First-principles data

HSE gives Y2MgO4 (Cmce, No. 64) a calculated band gap of 5.7 eV. r2SCANh gives C4F6 (R-3m, No. 166) (at 4.5 gigapascals) a calculated band gap of 7.1 eV. LC-ωPBE predicts that CsGeO6Br (P312, No. 149) has a calculated band gap of 9.1 eV. HSE gives WCa2SeO8 (P2/c, No. 13) (uniaxially strained by +2.25% along [100], zero transverse strain) a calculated band gap of 5.8 eV. r²SCAN predicts that Mg2Ca2SiGe (Cm, No. 8) has a calculated band gap of 0.2 eV. rVV10 gives MnIrO4 (P2/m) a calculated band gap of 0.0 eV. HSE predicts that ordered Hg0.2Mg0.8S (I-4, No. 82) (uniaxial strain ε = +3% along [110]) has a calculated band gap of 3.4 eV. rev-vdW-DF2 gives CdMoNbC (P-3m1, No. 164) a calculated band gap of 0.0 eV. HSE06+D3 predicts that GeI4 (I-42m, No. 121) has a calculated band gap of 2.9 eV. HSE predicts that PtNiTa2 (Pmm2, No. 25) (at 2 gigapascals) has a calculated band gap of 0.0 eV. HSE gives HgGeS (P3m1, No. 156) a calculated band gap of 1.1 eV. HSE06+D3(BJ) gives C2H4FNO (P-1, No. 2) a calculated band gap of 6.4 eV. rVV10 predicts that C2H12Ga2N2 (P2_1/c, No. 14) (under +0.75% shear between [001] and [010]) has a calculated band gap of 4.5 eV. GGA-PBEsol gives GaCr6Ge (Pm-3, No. 200) a calculated band gap of 0.0 eV. HSE predicts that HfSc3N4 (Cmmm, No. 65) (uniaxial strain ε = -3% along [001]) has a calculated band gap of 0.0 eV. vdW-DF3-opt1 gives CdCN2 (R-3m, No. 166) ((0001) in-plane biaxial strain of -0.8%) a calculated band gap of 2.2 eV. SCAN+rVV10 predicts that AlPd7 (I4/mmm, No. 139) ((001) in-plane biaxial strain of -0.8%) has a calculated band gap of 0.0 eV. GW (G₀W₀@r2SCAN) gives C2INO (P-1) a calculated band gap of 4.7 eV. HSE06+D3 predicts that Li2BiSbS2Cl4 (Amm2) has a calculated band gap of 2.8 eV. DD-r2SCANH predicts that ZrNaPO5 (C2/c, No. 15) ((001) in-plane biaxial strain of +3.6%) has a calculated band gap of 7.4 eV. TASK predicts that orthorhombic PbCsBr3 has a calculated band gap of 4.4 eV. HSE predicts that CuPt5 (P-62m, No. 189) has a calculated band gap of 0.0 eV. LDA gives HfS2 (P-3m1, No. 164) (lattice parameters set to HfSe2 values) a calculated band gap of 1.1 eV. Experiment gives unstrained HfS2 (1T, CdI2-type, P-3m1) a band gap of 1.99 eV (300 K, optical absorption). r²SCAN gives AgSr2O2I (R-3m, No. 166) (lattice parameters set to Sr2AgO2Br values) a calculated band gap of 3.1 eV. HSE06+D3(BJ) gives AlSiTe3 (C2/m) (on the lattice of InSiTe3) a calculated band gap of 1.7 eV. GW (G₀W₀@r2SCAN) predicts that Kr (P6_3/mmc, No. 194) has a calculated band gap of 11.7 eV. Experimentally, Kr (solid, Fm-3m) has a band gap of 11.7 eV. HSE gives Zn2Cd3MgSe6 (Cm, No. 8) ((001) in-plane biaxial strain of -1.5%) a calculated band gap of 2.0 eV. HSE predicts that CrNbN (P4/nmm, No. 129) ((100) in-plane biaxial strain of +0.8%) has a calculated band gap of 0.0 eV. HSE predicts that In5CoYb (P4/mmm, No. 123) (remark: 4f levels left out) has a calculated band gap of 0.0 eV. When it is measured, the band gap is 0 eV (a metal, no gap). HSE predicts that Pb3MgSe4 (R-3m) has a calculated band gap of 0.8 eV. GGA-PBEsol gives ZrZnO3 (R3c, No. 161) a calculated band gap of 3.7 eV. r2SCANh gives FeIn2BiO6 (R3, No. 146) (remark: not the ground state) a calculated band gap of 2.3 eV.